1. PrIrI [P-3m1]: r2SCAN+D4 (remark: 4f levels left out) theoretical band gap 0.00 eV
2. GaKSi₂S₆ [P1]: HSE06 hybrid DFT volume 23.6 Å³ per atom
3. (101̄2)-oriented Zr₃AlN₂ surface [P6₃/mmc]: r2SCAN meta-GGA surface energy 1.87 J/m²
4. (111)-oriented Ni₃Fe₅ surface [P4/mmm]: r2SCAN meta-GGA surface energy 2.52 J/m²
5. Zr2IrCu [Pmc21]: r2SCAN meta-GGA density 10.03 g/cm³, energy above competing phases 39 meV/atom, cohesive energy 6.20 eV/atom, states at Fermi level 0.67 per eV per atom
6. (100)-oriented Co₃Fe₅ surface [Im3̄m]: RPBE surface energy 2.39 J/m²
7. Ta₈AlY₇Sr₁₆O₄₈ [I4/m]: r2SCAN meta-GGA theoretical band gap 4.29 eV
8. (211)-oriented Ti₃MnSr₄O₁₂ surface [Im3̄m]: r2SCAN+U adsorption energy of H on an anion -1.54 eV
9. (101)-oriented RhErGe surface [Pnma]: r2SCAN meta-GGA work function 3.11 eV
10. Al₇Ga₂₄SbN₃₂ [P1], spin polarization neglected: r2SCANh density 5.61 g/cm³
11. Bi₂O₃ [Pccn]: the study of doping limits (r2SCAN, against HSE06's band edges) n-type doping limit below the conduction-band bottom 0.51 eV, p-type doping limit above the valence-band top 1.18 eV
12. Ba3ZrRu2O9 [P63/mmc], (10-10) surface: r2SCAN meta-GGA work function 3.49 eV
13. GaBe₂CuS₄ [I4̄2m], Zn substituting for Ga (ZnGa): r2SCAN, against HSE06's band edges defect's acceptor level, above the valence-band top 0.49 eV, defect's deepest level, from the nearer band edge 0.49 eV
14. chalcopyrite BeSiAs2 [I-42d]: r2SCAN meta-GGA electronic permittivity by r2SCAN 9.63
15. Ca₂SiS₄ [Pnma]: r2SCAN meta-GGA magnetic moment 0.00 μB per atom
16. Ba2La2O5 [Pbam]: r2SCAN meta-GGA bulk modulus 70 GPa
17. spinel ZnGa2O4 [Fd-3m]: a fit to the RPA's screening (on r2SCAN's bands) inverse range of the screening 1.49 Å⁻¹
18. In3CrO6 [R-3]: r2SCAN+U bulk modulus 179 GPa
19. GaTa₃ [Cmcm]: r2SCAN meta-GGA theoretical band gap 0.00 eV
20. NaCuHfSe3 [Pnma]: r2SCAN+rVV10 magnetic moment 0.00 μB per atom
21. Nd₄La₄O₇S₄ [Cm]: HSE06 hybrid DFT (remark: 4f levels left out) theoretical least direct gap 1.05 eV, theoretical band gap with spin-orbit coupling 0.93 eV
22. Cu2BeSnSe4 [I-4]: r2SCAN meta-GGA bulk modulus 68 GPa
23. Al₂Fe₃Si₃ [P1̄], compare: elements: RPBE band gap in RPBE 0.24 eV; vs experiment: band gap 0.18 eV (polycrystal, Arrhenius plot of resistivity)
24. Ru₂DyP₂ [I4/mmm]: a learned potential, on slabs that it relaxed and DFT didn't mean surface energy of the equilibrium shape, from slabs that a learned potential relaxed and DFT didn't 1.94 J/m², share of the equilibrium shape on its main form of face, from slabs that a learned potential relaxed and DFT didn't 29 %, flatness of the equilibrium shape, from slabs that a learned potential relaxed and DFT didn't 1.424, elongation of the equilibrium shape, from slabs that a learned potential relaxed and DFT didn't 1, sphericity of the equilibrium shape, from slabs that a learned potential relaxed and DFT didn't 0.94
25. OsWV₂ [Fm3̄m]: r2SCAN meta-GGA bulk modulus 291 GPa
26. (010)-oriented PtOs₂ surface [Cmcm]: r2SCAN meta-GGA work function 5.54 eV
27. Li3MgPt2 [Fmmm]: r2SCAN+rVV10 formation energy -0.55 eV per atom
28. (213̄0)-oriented B8 AlAs surface: r2SCAN meta-GGA work function 5.38 eV
29. OsNb₂Ti₈ [C2/m]: r2SCAN meta-GGA bulk modulus 134 GPa
30. (111)-oriented InTi₃B surface [Pm3̄m]: r2SCAN meta-GGA surface energy 2.36 J/m²
31. Mn₁₂Ge₅ [R32]: r2SCAN meta-GGA volume 14.7 Å³ per atom
32. MgHgCd2Se4 [I-42m], (102) surface: r2SCAN+rVV10 ionization energy 6.00 eV